First-principles data

| formula | space group | system | method | mean atomic volume [Å³/atom] | lab value |
|---|---|---|---|---|---|
| orthorhombic Bi2Zr | #58 | - | DFT-r2SCAN | 27.3 | - |
| wurtzite InN | P63mc | no spin | DFT-r2SCAN | 15.6 | InN (P63mc): volume 15.39 Å³/atom (diffraction) |
| monoclinic manganese(III) oxychloride | #11 | - | r²SCAN+rVV10 | 16.4 | - |
| tetragonal Cu16BiP15N32 | #82 | - | r²SCANh | 9.8 | - |
| monoclinic Al6MgO10 | #8 | - | DFT-r2SCAN | 9.3 | - |
| orthorhombic barium zinc oxysulfide | #63 | - | DFT-r2SCAN | 19.5 | volume 19.47 Å³/atom (240 K, diffraction) |
| orthorhombic NbCuK2Se4 | #70 | - | DFT-r2SCAN | 29.5 | - |
| Hg13Cd2 | R-3m | - | DFT-r2SCAN | 27.0 | - |
| monoclinic TaMgLaCaO6 | #7 | - | DFT-r2SCAN | 12.3 | - |
| monoclinic Bi2TlAu2 | #12 | - | r²SCAN+rVV10 | 26.9 | - |
| triclinic ZnCd7Mg8O16 | #2 | - | r²SCANh | 10.9 | - |
| monoclinic V5Te4 | #12 | no spin | r²SCAN+rVV10 | 20.3 | - |